First-principles data

| compound | space group | case | functional | calculated band gap [eV] | observed |
|---|---|---|---|---|---|
| TiCoZn₂ | Fm3̄m, #225 | - | PBEsol | 0.00 | - |
| HfPtSe₄ | P2/m, #10 | at 8 GPa | TPSS | 0.00 | - |
| KCdSb | P4/nmm | -3% biaxial strain in the (001) plane, other dimensions held | B3LYP | 0.84 | - |
| HfZr2MoN4 | Pmm2 | - | rSCAN | 0.00 | - |
| ordered WS₀.₅SeTe₀.₅ | Cm, #8 | - | HSE06@PBE | 1.25 | - |
| Ba₂YInSe₅ | Cmc2₁, #36 | - | PBE0@PBE | 2.70 | band gap 2.31 eV (powder, diffuse reflectance) |
| natroxalate (NaCO₂) | - | +1% uniaxial strain along [010] | LDA | 3.23 | - |
| Y₂HfTiO₇ | Cm, #8 | -2% biaxial strain in the (010) plane | GW (G0W0 from PBE) | 5.99 | - |
| NaLaSn₂O₆ | Fm3̄m, #225 | - | HSE06@PBE | 3.04 | - |
| NbMoS₄ | P6̄m2, #187 | -1% uniaxial strain along [1-100] | GFN1-xTB (tight binding) | 0.00 | - |
| Ni₅Cu₃Al₄ | P3m1, #156 | at 20 GPa | PBE | 0.00 | - |
| Y₂Se₃ | Pnma, #62 | +1% biaxial strain in the (001) plane | LDA | 0.27 | - |
| AlGa₂N₃ | P3̄m1, #164 | on the lattice of AlSc2N3 | LDA | 0.44 | AlGa2N3 (alloy, P63mc): band gap 4.09 eV (film, photoluminescence peak) |
| YScTa2O8 | P2 | -0.8% biaxial strain in the (001) plane | GLLB-SC | 6.94 | - |
| Zr2Ti2Pt3Si5 | C2 | - | r2SCAN | 0.00 | - |
| Cu₃CoN | R3m, #160 | on the lattice of Ni3CoN | PBEsol | 0.00 | - |
| ordered Ga₀.₅Al₀.₅N | R3̄m, #166 | - | GW (G0W0 from PBEsol) | 3.72 | - |
| Mg2Zn2S3Se | P1 | Cm order with 50% unlike pairs | B3LYP | 3.62 | - |
| HfSSe | P2/m, #10 | - | HSE06@PBE | 1.17 | - |
| ordered In₀.₇₅Al₀.₂₅N | Cm, #8 | -0.75% biaxial strain in the (001) plane | r2SCAN | 0.75 | - |
| ordered Ba₀.₅Ca₁.₅AlNbO₆ | I4mm, #107 | - | HSE06@PBE | 2.98 | - |
| MoZrCrN3 | P3m1 | on the lattice of HfZrCrN3 | HSE06 | 0.00 | - |
| rock-salt CaSe | - | - | PBE | 2.08 | band gap 3.85 eV (NaCl type, single crystal, 2 K, indirect, X conduction band to Γ valence band) |
| TiSe₂ | - | 2D slab, +0.5% biaxial strain in its plane | r2SCAN | 0.00 | - |
| Ga₃Se₂S | - | 2D slab | PBE | 1.95 | - |
| 4H-SiC | P6₃mc, #186 | started as P63mc | HSEsol | 3.11 | band gap 3.26 eV (4H, 300 K) |
| BiSbSeTe2 | P21/m | -1.2% uniaxial strain along [100] | PBE+D3(BJ) | 0.00 | - |
| ordered W₀.₅Mo₀.₅Se₁.₂₅Te₀.₇₅ | P3m1, #156 | +2.4% shear strain between [11-20] and [1-100] | LDA | 0.23 | - |
| InPO₃ | R3m, #160 | +1.5% uniaxial strain along [11-20], other dimensions held | HSE06@PBE | 1.82 | - |
| AlB3N3P | P3m1 | - | HSE06@PBE | 1.60 | - |
| Ga₃P₂As | P3m1, #156 | - | HSE06@PBE | 2.04 | - |
| Rb₂PtH₆ | Fm3̄m, #225 | on the lattice of Cs2PtH6 | RPBE | 4.30 | - |